{"formula": "Zn3IrAu2", "sg": "P4/mmm", "xc": "MACE-MPA-0 (machine-learned potential)", "formation energy [eV/atom]": -0.20}
{"formula": "TaAlPt3", "sg": "Cmcm, No. 63", "xc": "r2SCAN", "formation energy [eV/atom]": -0.84}
{"formula": "BaAg2Ga2", "sg": "I4/mmm, No. 139", "xc": "PBEsol", "formation energy [eV/atom]": -0.32}
{"formula": "Sc2InAl2N5", "sg": "R3m", "xc": "HSE06", "formation energy [eV/atom]": -1.20}
{"formula": "CoCuAg8", "sg": "Cmmm", "xc": "SOGGA", "remark": "not the ground state; doubtful: it includes the strain energy of another functional's geometry", "formation energy [eV/atom]": 0.17}
{"formula": "Ba2Ag2Cd2S5", "sg": "C2/m, No. 12", "xc": "r²SCAN+D4", "formation energy [eV/atom]": -1.27}
{"formula": "Ta2CO", "sg": "P3m1, No. 156", "xc": "r²SCAN+D3(BJ)", "formation energy [eV/atom]": -0.93}
{"formula": "CoAgCu3", "sg": "R3m, No. 160", "xc": "r2SCAN", "formation energy [eV/atom]": 0.18}
{"formula": "CaAgSiGe2", "sg": "I4mm", "xc": "PET-OMat-S (machine-learned potential)", "formation energy [eV/atom]": -0.21}
{"formula": "TaMo3N4", "sg": "P-3m1, No. 164", "xc": "LDA", "formation energy [eV/atom]": -0.97}
{"formula": "BaPbTe2", "sg": "R-3m, No. 166", "xc": "r2SCAN", "formation energy [eV/atom]": -1.29}
{"formula": "LuPd2Ge2", "sg": "I4/mmm, No. 139", "xc": "PBEsol+SOC", "remark": "doubtful: it includes the strain energy of another functional's geometry", "formation energy [eV/atom]": -0.75}
{"formula": "GaAl2AsSb2", "sg": "P3m1, No. 156", "xc": "HSE06", "remark": "doubtful: it includes the strain energy of another functional's geometry", "formation energy [eV/atom]": -0.33}
{"formula": "Sn2TiSe4S2", "sg": "C2/m, No. 12", "xc": "rev-vdW-DF2", "remark": "doubtful: it includes the strain energy of another functional's geometry", "formation energy [eV/atom]": -0.59}
{"formula": "BaSrMg4", "sg": "F-43m, No. 216", "xc": "WC", "formation energy [eV/atom]": -0.16}
{"formula": "Mo2C", "sg": "P-3m1", "xc": "SG4", "formation energy [eV/atom]": -0.14, "experiment": "Mo2C (phase not stated): formation enthalpy = -10.9 kcal/mol (298 K)"}
{"formula": "CdCrSn", "sg": "P4/nmm, No. 129", "xc": "optB86b-vdW", "remark": "doubtful: it includes the strain energy of another functional's geometry", "formation energy [eV/atom]": 0.24}
{"formula": "magnesium silicon nitride (MgSiN2)", "sg": "P3m1, No. 156", "xc": "PET-OMAD-S (machine-learned potential)", "formation energy [eV/atom]": -0.96}
{"formula": "Hf2NbN2", "sg": "R3m, No. 160", "xc": "r2SCAN", "formation energy [eV/atom]": -1.25}
{"formula": "CoCuAl2", "sg": "Cmme", "xc": "PBEsol", "formation energy [eV/atom]": -0.42}
{"formula": "Sc2InAlN4", "sg": "P3m1", "xc": "r2SCAN", "formation energy [eV/atom]": -1.33}
{"formula": "CrB-type VB", "sg": "Cmcm", "xc": "r²SCAN-L", "formation energy [eV/atom]": -0.85, "experiment": "formation enthalpy = -138.49 kJ/mol (298 K)"}
{"formula": "Y2InN", "sg": "R-3m", "xc": "SevenNet-l3i5 (machine-learned potential)", "formation energy [eV/atom]": -1.09}
{"formula": "ScNi4Ga", "sg": "Cmmm, No. 65", "xc": "SevenNet-0 (machine-learned potential)", "formation energy [eV/atom]": -0.45}
{"formula": "BaMgPtO3", "sg": "C2/m", "xc": "PBEsol", "formation energy [eV/atom]": -1.80}
{"formula": "ZrAuCu", "sg": "I4mm", "xc": "LDA", "formation energy [eV/atom]": -0.40}
{"formula": "LuAuF6", "sg": "R-3, No. 148", "xc": "HSE06", "formation energy [eV/atom]": -2.32}
{"formula": "Hg4ZnS4Te", "sg": "Imm2, No. 44", "xc": "optB86b-vdW", "remark": "doubtful: it includes the strain energy of another functional's geometry", "formation energy [eV/atom]": -0.27}
{"formula": "CaAs2", "sg": "P21/m", "xc": "HSE06", "remark": "doubtful: it includes the strain energy of another functional's geometry", "formation energy [eV/atom]": -0.81}
{"formula": "In4AsPSb2", "sg": "Cm", "xc": "vdW-DF-cx", "formation energy [eV/atom]": -0.10}
{"formula": "NaBaHgAs", "sg": "F-43m", "xc": "r2SCAN", "formation energy [eV/atom]": -0.78}
{"formula": "bismuth oxyselenide (Bi2O2Se)", "sg": "I4/mmm, No. 139", "xc": "MS0", "formation energy [eV/atom]": -0.93, "experiment": "formation enthalpy = -438 kJ/mol, or -0.907 eV per atom (give or take 0.035, at 298 K, from decomposition pressures)"}